DFT results

DFT-HSE06 predicts that ordered MoSe$_{0.5}$S$_{1.5}$ [P3m1, No. 156] has a calculated E$_g$ (direct) of 1.62 eV and a calculated fundamental gap including spin–orbit effects of 1.16 eV. Experimentally, MoSe0.5S1.5 (alloy, P63/mmc) has an optical gap of 1.79 eV (1 layer, photoluminescence).
DFT-HSE06 predicts that Ca$_2$BaS$_3$ [P$\bar{3}$m1, No. 164] has a calculated E$_g$ (direct) of 3.60 eV and a calculated fundamental gap including spin–orbit effects of 2.98 eV.
DFT-HSE06 gives Ba$_3$Na$_3$Sb$_2$As [P$\bar{6}$2m, No. 189] a calculated E$_g$ (direct) of 1.25 eV, a calculated fundamental gap including spin–orbit effects of 1.18 eV and a calculated SOC-corrected minimum direct gap of 1.18 eV.
DFT-HSE06 predicts that LiAgSc2Se4 [P2/m] has a calculated E$_g$ (direct) of 2.18 eV and a calculated fundamental gap including spin–orbit effects of 1.78 eV.
DFT-HSE06 gives CoPbRb$_2$O$_4$ [I$\bar{4}$, No. 82] a calculated E$_g$ (direct) of 1.37 eV and a calculated fundamental gap including spin–orbit effects of 1.14 eV.
DFT-HSE06 gives CuAgRb$_2$F$_8$ [Immm, No. 71] a calculated E$_g$ (direct) of 3.85 eV and a calculated fundamental gap including spin–orbit effects of 3.83 eV.
DFT-HSE06 gives Ga2SiS [I-42d] a calculated E$_g$ (direct) of 2.26 eV and a calculated fundamental gap including spin–orbit effects of 2.08 eV.
DFT-HSE06 gives BaAg(SO4)2 [C2/m] a calculated E$_g$ (direct) of 2.28 eV.
r2SCAN+U predicts that HfMnY$_2$O$_6$ [P2$_1$/c, No. 14] has a calculated E$_g$ (direct) of 3.63 eV and a calculated fundamental gap including spin–orbit effects of 3.61 eV.
GW (G₀W₀@r2SCAN) predicts that Sn$_2$Sr$_3$O$_7$ [I4/mmm, No. 139] has a calculated E$_g$ (direct) of 5.03 eV, a quasi-particle pole strength at the valence band top of 0.77, a spectral weight of the quasiparticle peak at the CBM of 0.84, a calculated fundamental gap including spin–orbit effects of 4.57 eV and a calculated SOC-corrected minimum direct gap of 5.02 eV.
DFT-HSE06 predicts that TlKBr$_2$ [P4/mmm, No. 123] has a calculated E$_g$ (direct) of 3.06 eV, a calculated fundamental gap including spin–orbit effects of 2.67 eV and a calculated SOC-corrected minimum direct gap of 2.67 eV.
DFT-HSE06 gives V$_2$CrO$_6$ [Pc, No. 7] a calculated E$_g$ (direct) of 2.04 eV.
DFT-r2SCAN gives CaMgTaN3 [P21/m] a calculated E$_g$ (direct) of 1.41 eV and a calculated fundamental gap including spin–orbit effects of 1.31 eV.
DFT-HSE06 predicts that OsTlRbF6 [P312] has a calculated E$_g$ (direct) of 2.24 eV.
DFT-HSE06 predicts that AuCu$_2$Cs$_2$I$_6$ [C2/m, No. 12] has a calculated E$_g$ (direct) of 0.77 eV and a calculated fundamental gap including spin–orbit effects of 0.68 eV.
r2SCAN+rVV10 predicts that alpha-TiP (Ti(HPO$_4$)$_2$·H$_2$O) has a calculated E$_g$ (direct) of 3.60 eV.
DFT-HSE06 gives MoRb2I2Cl4 [I4/mmm] a calculated E$_g$ (direct) of 1.36 eV.
DFT-HSE06 gives KRbCO$_3$ [C2/c, No. 15] a calculated E$_g$ (direct) of 5.73 eV and a calculated fundamental gap including spin–orbit effects of 5.73 eV.
GW (G₀W₀@r2SCAN) predicts that ordered CdSn$_{0.5}$Ge$_{0.5}$P$_2$ [I$\bar{4}$, No. 82] has a calculated E$_g$ (direct) of 1.37 eV, a quasi-particle pole strength at the valence band top of 0.76, a spectral weight of the quasiparticle peak at the CBM of 0.78, a calculated fundamental gap including spin–orbit effects of 1.36 eV and a calculated SOC-corrected minimum direct gap of 1.36 eV.
DFT-HSE06 predicts that Bi$_2$SeS$_2$ [R$\bar{3}$m, No. 166] has a calculated E$_g$ (direct) of 1.35 eV, a calculated fundamental gap including spin–orbit effects of 0.61 eV and a calculated SOC-corrected minimum direct gap of 0.61 eV.
DFT-HSE06 predicts that MnYS$_3$ [Pnma, No. 62] has a calculated E$_g$ (direct) of 0.44 eV.
DFT-HSE06 predicts that NpUAc$_2$O$_8$ [P$\bar{1}$, No. 2] has a calculated E$_g$ (direct) of 2.72 eV.
DFT-HSE06 predicts that C$_{12}$H$_{12}$CuN$_2$O$_7$S [P$\bar{1}$, No. 2] has a calculated E$_g$ (direct) of 3.51 eV.
DFT-HSE06 predicts that Ba3CoSn2O9 [P-3m1] has a calculated E$_g$ (direct) of 1.62 eV and a calculated fundamental gap including spin–orbit effects of 1.58 eV.